Task: estimate the HSE06 result for ScSiSe3 [R-3].
Answer: calculated Eg (direct) 2.15 eV and calculated Eg (with SOC) 2.02 eV

Task: estimate the HSE06 result for RbKCl2 [R-3m].
Answer: calculated Eg (direct) 6.45 eV and calculated Eg (with SOC) 6.41 eV

Q: What does HSE06 give for LaNpN2Te [Cmcm]?
A: The calculated Eg (direct) is 1.16 eV.

Task: estimate the HSE06 result for CsZnPuTe3 [Cmcm].
Answer: calculated Eg (direct) 1.84 eV

Task: estimate the HSE06 result for Rb3LiCa2F9 [P-3m1].
Answer: calculated Eg (direct) 0.45 eV

Q: What does GW (G₀W₀@r2SCAN) give for Ba3Si6O9N4 [P3]?
A: The calculated Eg (direct) is 7.39 eV, the Z factor at the valence band edge is 0.80, the quasiparticle weight at the conduction band minimum is 0.86, the calculated Eg (with SOC) is 7.10 eV and the calculated direct gap Eg,dir with spin-orbit coupling included is 7.38 eV.

Experimentally, Cs2Nb4O11 (orthorhombic antiferroelectric low-temperature phase, Pnna) has a band gap of 3.55 eV (single crystal, 300 K, spectroscopic ellipsometry). Experimentally, Cs2Nb4O11 (pyrochlore-like) has a band gap of 3.7 eV.
Q: What does HSE06 give for Cs2Nb4O11 [Imma]?
A: The calculated Eg (direct) is 4.66 eV and the calculated Eg (with SOC) is 4.57 eV.

Q: What does HSE06 give for CsCu2PuCl8 [P-3m1]?
A: The calculated Eg (direct) is 0.59 eV.

When Cu2O(SeO3) (P213) is measured, the optical gap is 2.5 eV (roughly, the onset of charge-transfer excitations, at 15 K, by spectroscopic ellipsometry, on a single crystal).
Q: What does r2SCAN+U give for Cu2O(SeO3) [P21/c]?
A: The calculated Eg (direct) is 1.99 eV.

Task: estimate the HSE06 result for Mg3NF3 [Pm-3m].
Answer: calculated Eg (direct) 5.36 eV and calculated Eg (with SOC) 5.36 eV

Q: What does HSE06 give for SrYCuS3 [P21/m]?
A: The calculated Eg (direct) is 1.70 eV and the calculated Eg (with SOC) is 1.69 eV.

Q: What does HSE06 give for Ba2UO2N2 [I4/mmm]?
A: The calculated Eg (direct) is 1.92 eV, the calculated Eg (with SOC) is 1.66 eV and the calculated direct gap Eg,dir with spin-orbit coupling included is 1.66 eV.

Task: estimate the HSE06 result for antiperovskite Mg3AsN [Pm-3m].
Answer: calculated Eg (direct) 2.31 eV and calculated Eg (with SOC) 2.24 eV

Task: estimate the HSE06 result for SrMgBiF [P4/nmm].
Answer: calculated Eg (direct) 1.40 eV, calculated Eg (with SOC) 0.78 eV and calculated direct gap Eg,dir with spin-orbit coupling included 0.80 eV

Task: estimate the HSE06 result for RbAgAc2F8 [Pmmm].
Answer: calculated Eg (direct) 5.41 eV, calculated Eg (with SOC) 5.25 eV and calculated direct gap Eg,dir with spin-orbit coupling included 5.25 eV

Task: estimate the r2SCAN+rVV10 result for KNa2RhBr6 [R3].
Answer: calculated Eg (direct) 1.98 eV

Q: What does HSE06 give for Cu2PdCl4 [I4/m]?
A: The calculated Eg (direct) is 1.99 eV and the calculated Eg (with SOC) is 1.92 eV.

Q: What does HSE06 give for Cd4BeTe5 [I-4]?
A: The calculated Eg (direct) is 1.98 eV, the calculated Eg (with SOC) is 1.68 eV and the calculated direct gap Eg,dir with spin-orbit coupling included is 1.68 eV.

Task: estimate the HSE06 result for Al3BN4 [Cm].
Answer: calculated Eg (direct) 5.29 eV and calculated Eg (with SOC) 5.29 eV

Task: estimate the HSE06 result for C8H8Br2CoN2S2 [C2/c].
Answer: calculated Eg (direct) 2.97 eV

Q: What does r2SCAN+rVV10 give for C4H14Br2N2 [P21/c]?
A: The calculated Eg (direct) is 5.42 eV.

Q: What does HSE06 give for FeZrBr6 [C2/c]?
A: The calculated Eg (direct) is 3.11 eV.

Q: What does r²SCAN give for CsLiCl2F8 [C2/m]?
A: The calculated Eg (direct) is 3.80 eV.

Task: estimate the HSE06 result for C17H21N [P-1].
Answer: calculated Eg (direct) 4.87 eV and calculated Eg (with SOC) 4.84 eV